Computed values

At the GW (G0W0@PBEsol) level, NaYAsBr (R3m) (+2% biaxial strain in the (0001) plane, other dimensions held) shows a calculated direct band gap of 3.141 eV.
At the LDA level, CsRbW$_{4}$N$_{12}$ (#216) (remark: doubtful: it includes the strain energy of another functional's geometry) shows a formation energy per atom of 0.29 eV atom⁻¹.
At the r²SCAN level, HgCoO$_{2}$ (#33) shows a total magnetic moment per atom of 0.00 Bohr magnetons per atom.
At the GGA-PBE level, Tm$_{3}$Co$_{2}$Al$_{6}$ (#59) shows a formation energy per atom of -0.38 eV atom⁻¹.
According to revTPSS, ZrNbC$_{2}$ (#123) has a volume per atom of 12.0 Å3/atom.
At the r²SCAN level, Sr$_{2}$ZrTiO$_{6}$ (#87) (+0.5% axial strain in the [001] direction) shows a min. optical phonon freq. at Γ (imag. as negative) of 18.16 cm^-1, a one-third of the trace of the high-frequency dielectric tensor of 4.845, a long-wavelength index of refraction (isotropic average) of 2.201 and an optical birefringence (extraordinary minus ordinary) of 0.011.
At the rev-vdW-DF2 level, PbSiC$_{2}$ (#187) shows a bulk modulus B$_{0}$ of 65 GPa.
At the GGA-PBEsol level, Sc$_{5}$GaN$_{6}$ (#12) shows a min. optical phonon freq. at Γ (imag. as negative) of 97.74 cm^-1.
According to r²SCAN, cubic MnZrF$_{6}$ has a calculated E$_{gap}$ of 3.59 eV.
At the GGA-PBE level, zeta-FeZn$_{13}$ (under biaxial strain of -2% in the (001) plane) shows a total magnetic moment per atom of 0.05 Bohr magnetons per atom.
At the r²SCAN level, KScBr$_{4}$ (#65) (+1.5% shear deformation between [001] and [100]) shows a direction-averaged hole mass m$_{h}$ (harmonic mean) of 2.615 m0.
At the LDA level, 3R-MoS2 (R3m) (-0.75% biaxial strain in the (0001) plane) shows a min. optical phonon freq. at Γ (imag. as negative) of 293.9 cm^-1.
According to rev-vdW-DF2, ZrPtSe$_{4}$ (#10) (at p = 0.5 GPa) has a near-Fermi-level density of states (DOS, window half-width ≈ 0.2 eV) of 0.103 states/eV per atom.
According to GGA-PBE, Nb4WCN4 (R3m, No. 160) has a volume per atom of 10.8 Å3/atom.
At the GGA-PBE level, PtCoGe$_{2}$ (#26) shows a near-Fermi-level density of states (DOS, window half-width ≈ 0.2 eV) of 0.276 states/eV per atom.
According to GGA-PBE, Hf$_{9}$WFe$_{3}$P (#194) has a formation energy per atom of -0.28 eV atom⁻¹.
At the r²SCAN level, Y$_{3}$InN$_{4}$ (#166) (-1.6% axial strain in the [0001] direction) shows a volume per atom of 14.0 Å3/atom.
According to SevenNet-0 (machine-learned potential), Ni$_{4}$GeSi$_{3}$ (#6) (+1.5% axial strain in the [100] direction) has a volume per atom of 12.6 Å3/atom.
According to GGA-PBEsol, In$_{3}$P$_{2}$Sb (#21) has a volume per atom of 28.2 Å3/atom.
At the HSE06@PBE level, cubic BaCl$_{2}$ shows a calculated direct band gap of 6.897 eV.
According to GGA-PBEsol, KCoF3 (P4/mmm) (at 4.5 GPa) has a total magnetic moment per atom of 0.00 Bohr magnetons per atom.
According to PBE0, B$_{2}$Al$_{3}$As$_{4}$Sb (#8) (remark: doubtful: the step to a band edge, which was taken from another method's bands, may not hold here) has a calculated direct band gap of 0.476 eV.
According to GGA-PBEsol, HfZrGe$_{2}$O$_{8}$ (#82) (under biaxial strain of -1.5% in the (001) plane) has a volume per atom of 10.2 Å3/atom.
According to GGA-PBE, GaAl2AsSb2 (P3m1) (+2% biaxial strain in the (11-20) plane, other dimensions held) has a mean nearest-neighbour (NN) spacing of 2.616 Å, a shortest Ga–neighbor distance in the first coordination shell of 2.678 Å and a maximum first-shell bond length around gallium of 2.725 Å.
At the BLYP level, L12 AuCu$_{3}$ ((001) plane strained biaxially by +1.6%, remaining dimensions unchanged) (remark: doubtful) shows an average v$_{F}$ of 8.995 10⁵ m/s.
According to GGA-PBE, rutile SnO$_{2}$ (remark: without LO-TO splitting) has a highest-frequency Γ mode without LO–TO splitting of 711 cm^-1. When it is measured, the highest zone-centre phonon is 781 cm⁻¹ (Raman).
At the GGA-PBE level, ZrHfO$_{4}$ (#119) (under biaxial strain of +3% in the (001) plane) shows a CBM effective mass of 0.63 m0.
According to PBE+D3(BJ), AlB$_{3}$P$_{4}$ (#187) has a volume per atom of 17.6 Å3/atom.
At the PET-OMAD-S (machine-learned potential) level, ScAlIn$_{2}$N$_{4}$ (#10) (under biaxial strain of +1% in the (001) plane) shows a volume per atom of 11.3 Å3/atom.
At the PET-OMat-S (machine-learned potential) level, BVC$_{2}$ (#156) shows a min. optical phonon freq. at Γ (imag. as negative) of -78.85 cm^-1.
According to revPBE, TiPtRu$_{2}$Si$_{4}$ (#6) (at p = 10 GPa) has a volume per atom of 14.1 Å3/atom.
At the GGA-PBE level, InN (F-43m) (+1.5% uniaxial strain along [110]) shows a strain energy of 1.548 meV per atom and a uniaxial tensile stress (negative in compression) of 2.026 GPa.